| Crystal | Space group | Case | Theory | Remark | Result | experiment |
|---|---|---|---|---|---|---|
| Na<sub>3</sub>Cl<sub>2</sub>Br | I4/mmm | - | WC | doubtful: it includes the strain energy of another functional's geometry | formation energy per atom -1.8 eV/atom | - |
| ordered Mg<sub>0.4</sub>Cd<sub>0.4</sub>Hg<sub>0.2</sub>Te<sub>0.2</sub>Se<sub>0.8</sub> | C2 | (1 0 0) slab, d<sub>slab</sub> = 4.8 Å | DFT (r2SCAN) | - | mean nearest-neighbour (NN) spacing 2.526 Å; extent of the slab's atomic coordinates along the surface normal 3.859 Å; shortest interatomic distance 2.464 Å | - |
| gallium monosulfide (GaS) | - | arsenic dopant on a sulfur site (As<sub>S</sub>) in a sheet, 1 in every 18 substituted | HSE06@PBE | - | CBM depth below vacuum 5.5 eV | - |
| InAlP2 | P3m1 | (11-20) surface, 18.0 Å film | DFT (r2SCAN) | - | calculated VBM–CBM gap 1.6 eV | Al0.5In0.5P (alloy, F-43m): smallest direct gap = 2.61 eV (film, 6e+17 carriers per cm³, p-type cladding layer in laser structure, photoreflectance) |
| ordered Mg<sub>0.5</sub>Zn<sub>0.5</sub>O | R3m | neutral zinc-on-magnesium antisite (Zn<sub>Mg</sub>), biaxially strained by +3% in the (0001) plane ({111} in cubic notation), cell of 28 atoms | DFT-PBE | - | average outward movement of the atoms coordinating the defect site 0.015 Å; maximum host-atom displacement Δr<sub>max</sub> 0.019 Å | - |
| NaAlSSe | R3m | (11-20) slab, d<sub>slab</sub> = 5.4 Å | PBE0@PBE | - | CBM depth below vacuum 2.2 eV | - |
| FeOCl | Pmmn | sheet, 1 layer | rVV10 | not the ground state | formation energy per atom -1.1 eV/atom | - |
| B3 aluminium antimonide | - | (1 1 0) slab, d<sub>slab</sub> = 6.5 Å | hybrid DFT (HSE06) | - | CBM depth below vacuum 5.0 eV | electron affinity = 3.6 eV (single crystal, (110) face, 300 K) |
| LaY<sub>2</sub>N<sub>3</sub> | P-3m1 | - | DFT-PBE | - | calculated energy separation between the highest filled and lowest empty states 0.189 eV | - |
| AgRu | P-6m2 | (11-20) slab, d<sub>slab</sub> = 6.7 Å | DFT-PBEsol | - | mean nearest-neighbour (NN) spacing 2.538 Å; extent of the slab's atomic coordinates along the surface normal 5.735 Å; shortest interatomic distance 2.373 Å | - |
| ordered Mg<sub>0.25</sub>Zn<sub>0.75</sub>S<sub>0.75</sub>Se<sub>0.25</sub> | R3m | - | DFT-PBE | - | atomic volume 22 Å³/atom | - |
| MgZn3O4 | P3m1 | - | hybrid DFT (HSE06) | - | calculated maximum gap around the Fermi energy 2.821 eV; calculated energy separation between the highest filled and lowest empty states 2.821 eV | MgZn3O4 (alloy, P63mc): band gap = 3.83 eV (film, optical absorption) |